Computed values

DFT-LDA run on AlRhSr2 [R3m] finished: bulk modulus = 34 GPa
r2SCAN+rVV10 run on RuNiCoGa [F-43m] finished: density of states within about 0.2 eV of the Fermi energy = 0.643 states/eV per atom, avg. Fermi velocity vF = 2.814 10⁵ m/s, DOS spin polarization near EF = -48.14 %, maximum spin magnetic moment on a single atom = 1.625 Bohr magnetons
r2SCAN meta-GGA run on PbCl2F [I4/mmm] finished: volume per atom = 32.4 A^3/atom
HSE06 hybrid DFT run on Zn6N [P-31m], using the Cr6N cell parameters finished: calculated band gap = 0.00 eV
r2SCAN+D3(BJ) run on CN6O [Pnma] (remark: doubtful: the pseudopotential, basis or grid may have caused an error) finished: volume per atom = 12.8 A^3/atom [measured: volume 13.58 Å³/atom (150 K, diffraction)]
HLE17 run on RePbF6 [R-3] (remark: doubtful) finished: reciprocal of the direction-averaged inverse hole effective mass = 3.222 m₀
DFT (PBEsol) run on ZrGeSiN4 [Imma], -0.5% biaxial strain in the (001) plane finished: volume per atom = 10.6 A^3/atom
PET-OMAD-S (machine-learned potential) run on SbInO3 [Pnma], +1.2% [010]/[001] shear strain finished: E_strain = 0.406 meV/atom, shear stress = 0.819 GPa
r2SCAN meta-GGA run on arsenopyrite-type iridium pernitride, biaxially strained by -0.75% in the (100) plane finished: reciprocal of the direction-averaged inverse hole effective mass = 0.398 m₀, mean biaxial stress (tension positive) = -7.219 GPa
PET-MAD-S 1.6 (machine-learned potential) run on Zn5Pd4Ir [P4/mmm] (remark: without LO-TO splitting) finished: ω_max(Γ) = 212 cm-1
HSE06+D3(BJ) run on GeGaBiSe [P3m1], using the GeGaSbSe cell parameters finished: calculated direct band gap = 0.349 eV
MACE-MPA-0+D3(BJ) (machine-learned potential) run on TiHf2S4Se2 [Cm], biaxially strained by +0.5% in the (001) plane finished: E_strain = 0.538 meV/atom, mean biaxial stress (tension positive) = 0.795 GPa
r2SCAN meta-GGA run on CuAg4Br5 [R3m] finished: volume per atom = 28.4 A^3/atom
SevenNet-0 (machine-learned potential) run on ZnPdU [P-62m] (remark: not the ground state; without LO-TO splitting) finished: ω_max(Γ) = 223 cm-1
PET-OMat-S (machine-learned potential) run on Fe2Rh5Pt [I4/mmm] (remark: without LO-TO splitting) finished: ω_max(Γ) = 246 cm-1
WC run on SnCdPb2S4 [P4mm] finished: enthalpy of formation = -0.63 eV/atom
BLYP run on MgMnRh2 [Fm-3m], on the lattice of MgTaRh2 finished: magnetization M = 1.04 μB per atom
r2SCAN meta-GGA run on Na3CrO4 [I-42m] finished: enthalpy of formation = -1.97 eV/atom
MACE-MPA-0 (machine-learned potential) run on NiCoRuSi6 [Imm2], under 9 GPa pressure finished: volume per atom = 13.2 A^3/atom
DFT (PBEsol) run on CuLiPb2S2F2 [P-4m2] finished: enthalpy of formation = -1.30 eV/atom
DFT (PBEsol) run on PbGeP2 [I-42d] finished: volume per atom = 22.9 A^3/atom
HSE06 hybrid DFT run on Co7Rh [P-6m2] finished: density of states within about 0.2 eV of the Fermi energy = 0.243 states/eV per atom, DOS spin polarization near EF = -27.57 %, maximum spin magnetic moment on a single atom = 2.102 Bohr magnetons
DFT (PBEsol) run on Sr3Zr2Se7 [I4/mmm] finished: volume per atom = 28.3 A^3/atom
DFT (PBEsol) run on BiCuO2 [P21/m], biaxially strained by -0.75% in the (001) plane finished: maximum first-shell Bi–neighbour separation r_max = 2.666 angstrom, strain along the (001) plane normal = 1.037 %